Computed values

Within DFT-r2SCAN, Mg2CuGaSe4 (I-42m) is found to have a directionally averaged hole effective mass (harmonic mean) of 0.650 m_e. Within SCAN, BaAs2Te4 (R-3m) is found to have a calculated electronic band gap of 0.31 eV. Within PET-OMat-S (machine-learned potential), herzenbergite (SnS) (+1.2% biaxial strain parallel to (010)) is found to have a volume per atom of 26.1 A^3/atom. In the lab, unstrained SnS (Pnma) shows a volume of 24.19 Å³/atom (diffraction). Within DFT-r2SCAN, CsNaPdH2 (I4mm) (-1.5% biaxial strain in the (001) plane) (remark: doubtful) is found to have a ⟨ε∞⟩ of 6.835 and a long-wavelength refractive index n∞ averaged over polarisation directions of 2.614. GaHI (Immm) was studied in PBEsol+SOC, where its directionally averaged hole effective mass (harmonic mean) equals 0.301 m_e. Within DFT (LDA), IrPTe (P213) is found to have a volume per atom of 18.1 A^3/atom. Within DFT-r2SCAN, GaAl4N5 (Immm) (remark: without LO-TO splitting) is found to have an ω_max(Γ) of 803 cm^-1. Cd3Zn4Se7 (R3m) was studied in SevenNet-l3i5 (machine-learned potential) (remark: without LO-TO splitting), where its ω_max(Γ) equals 207 cm^-1. Mg2NiO3 (Immm) (-0.5% strain applied along the [100] axis) was studied in rigid-ion Morse (force field), where its volume per atom equals 9.4 A^3/atom. Mg2Ag2Ga2SeS5 (P1) was studied in optPBE-vdW (remark: doubtful), where its directionally averaged hole effective mass (harmonic mean) equals 1.158 m_e. Within DFT-PBEsol, CsK2RbAu2P2 (Pm) (+1% biaxial strain parallel to (001)) (remark: without LO-TO splitting) is found to have an ω_max(Γ) of 311 cm^-1. Within DFT-r2SCAN, InAl3Sb4 (I4/mmm) is found to have a volume per atom of 24.8 A^3/atom. Hg5SeTe4 (Imm2) (with the lattice vectors of Cd5SeTe4) was studied in DFT-PBEsol, where its calculated electronic band gap equals 0.00 eV. Within DFT-PBEsol, Mg4Bi6O13 (Amm2) is found to have a static dielectric constant κ of 48.4. Within PET-OMat-S (machine-learned potential), Sn2GePb5 (Pm) ((001) in-plane biaxial strain of +4.5%, no out-of-plane cell relaxation) (remark: without LO-TO splitting) is found to have an ω_max(Γ) of 143 cm^-1. Within EAM (force field), TaNiCoCu3 (R3m) is found to have a volume per atom of 12.5 A^3/atom.